We ran LDA on NiCuIn4 (space group P4/mmm) (at 6 GPa) (remark: without LO-TO splitting) and found that its highest optical phonon frequency at Γ is 234 cm-1. We ran r²SCAN on LuPt (space group Cmcm) (on the lattice of YPt) (remark: without LO-TO splitting) and found that its highest optical phonon frequency at Γ is 115 cm-1. We ran GFN1-xTB (tight binding) on In<sub>2</sub>GaAlP<sub>4</sub> (space group P3m1) (at 2 GPa) (remark: without LO-TO splitting) and found that its highest optical phonon frequency at Γ is 397 cm-1. When Mg6Bi2N (space group Fm-3m) is calculated with PET-OMAD-S (machine-learned potential) (remark: without LO-TO splitting), the highest optical phonon frequency at Γ is 406 cm-1. We ran PET-MAD-S 1.6+D3(BJ) (machine-learned potential) on Mg3CdZn2S6 (space group P3m1) (remark: without LO-TO splitting) and found that its highest optical phonon frequency at Γ is 417 cm-1. When CoMo<sub>3</sub> (space group Immm) is calculated with HSE (remark: without LO-TO splitting), the highest optical phonon frequency at Γ is 263 cm-1. When Y<sub>2</sub>SbSe (space group R-3m) is calculated with PET-OMat-S (machine-learned potential) (remark: without LO-TO splitting), the highest optical phonon frequency at Γ is 181 cm-1. We ran r²SCAN on FeCo2AlC (space group P4/mmm) (-2% biaxial strain in the (100) plane) (remark: without LO-TO splitting) and found that its highest optical phonon frequency at Γ is 779 cm-1. When Au2ZnGeS3Te (space group Cm, #8) is calculated with GGA-PBEsol (remark: without LO-TO splitting), the highest optical phonon frequency at Γ is 345 cm-1. When KNaRb<sub>2</sub>Se<sub>2</sub> (space group P4mm) is calculated with GGA-PBEsol (remark: without LO-TO splitting), the highest optical phonon frequency at Γ is 183 cm-1. When antiperovskite Sr<sub>3</sub>SnO is calculated with PET-OMat-S (machine-learned potential) (remark: without LO-TO splitting), the highest optical phonon frequency at Γ is 223 cm-1. When HfTi<sub>2</sub>Mo (space group Immm) (on the lattice of HfTi2Cr) is calculated with MACE-MPA-0 (machine-learned potential) (remark: without LO-TO splitting), the highest optical phonon frequency at Γ is 241 cm-1. When Cu2ZnTiS2Se2 (space group Fmm2, #42) is calculated with r²SCAN (remark: without LO-TO splitting), the highest optical phonon frequency at Γ is 398 cm-1. We ran r²SCAN+D3(BJ)-ATM on Sr<sub>4</sub>AsBiO (space group I4mm) (on the lattice of Sr4SbBiO) (remark: without LO-TO splitting) and found that its highest optical phonon frequency at Γ is 296 cm-1. We ran MACE-MPA-0 (machine-learned potential) on TiNi<sub>2</sub>Pb (space group Fm-3m) (remark: without LO-TO splitting) and found that its highest optical phonon frequency at Γ is 154 cm-1. When Cs<sub>3</sub>RbAs<sub>4</sub>H<sub>4</sub> (space group P1) (at 1 GPa) is calculated with r²SCAN (remark: without LO-TO splitting), the highest optical phonon frequency at Γ is 2026 cm-1. We ran r²SCAN on SnPbGe<sub>3</sub>Si<sub>3</sub> (space group Pm) (+1.6% biaxial strain in the (001) plane) (remark: without LO-TO splitting) and found that its highest optical phonon frequency at Γ is 353 cm-1. We ran GGA-PBEsol on NbRh (space group Pm-3m) (on the lattice of MnRh) (remark: without LO-TO splitting) and found that its highest optical phonon frequency at Γ is 176 cm-1. We ran PET-OMat-S (machine-learned potential) on AgCu2Pt (space group I-4m2) (remark: without LO-TO splitting) and found that its highest optical phonon frequency at Γ is 202 cm-1. When Al<sub>3</sub>P<sub>2</sub>As (space group Imm2) is calculated with GGA-PBEsol (remark: without LO-TO splitting), the highest optical phonon frequency at Γ is 431 cm-1. When CoSn (space group P63/mmc) is calculated with r²SCAN (remark: without LO-TO splitting), the highest optical phonon frequency at Γ is 222 cm-1. We ran rev-vdW-DF2 on Y2B (space group R-3m) (remark: without LO-TO splitting) and found that its highest optical phonon frequency at Γ is 424 cm-1. When V<sub>4</sub>NiPd (space group Cmmm) (+3% biaxial strain in the (001) plane) is calculated with SevenNet-l3i5 (machine-learned potential) (remark: without LO-TO splitting), the highest optical phonon frequency at Γ is 259 cm-1. We ran r²SCAN on Ba<sub>3</sub>MgO (space group Pm-3m) (-1% biaxial strain in the (001) plane) (remark: without LO-TO splitting) and found that its highest optical phonon frequency at Γ is 144 cm-1. When KTlO (space group R-3m) is calculated with MACE-MPA-0+D3(BJ) (machine-learned potential) (remark: without LO-TO splitting), the highest optical phonon frequency at Γ is 358 cm-1. We ran GGA-PBEsol on TiGaSi (space group Cmcm) (at 12 GPa) (remark: without LO-TO splitting) and found that its highest optical phonon frequency at Γ is 444 cm-1. We ran GGA-PBEsol on Lu<sub>2</sub>AgP<sub>2</sub>O (space group C2/m) (remark: without LO-TO splitting) and found that its highest optical phonon frequency at Γ is 486 cm-1. We ran HSE on GaAl<sub>3</sub>As<sub>3</sub>Sb (space group P3m1) (+2.4% biaxial strain in the (0001) plane, other dimensions held) (remark: without LO-TO splitting) and found that its highest optical phonon frequency at Γ is 363 cm-1. Experimentally, unstrained Sr2TiO4 (I4/mmm) has a highest zone-centre phonon of 578 cm⁻¹ (powder, Raman). When Ruddlesden-Popper Sr<sub>2</sub>TiO<sub>4</sub> (space group I4/mmm) (+1% biaxial strain in the (110) plane) is calculated with rigid-ion Morse (force field) (remark: without LO-TO splitting), the highest optical phonon frequency at Γ is 692 cm-1. When Ag2BeGeTe3Se (space group P1) (+1.5% (001) biaxial strain) is calculated with GGA-PBEsol (remark: without LO-TO splitting), the highest optical phonon frequency at Γ is 470 cm-1. We ran HSE on HgZn<sub>4</sub>Te<sub>5</sub> (space group R3m) (remark: without LO-TO splitting) and found that its highest optical phonon frequency at Γ is 195 cm-1. We ran GGA-PBEsol on AgPb<sub>2</sub>Br<sub>5</sub> (space group C2/c) (at 2 GPa) (remark: without LO-TO splitting) and found that its highest optical phonon frequency at Γ is 152 cm-1.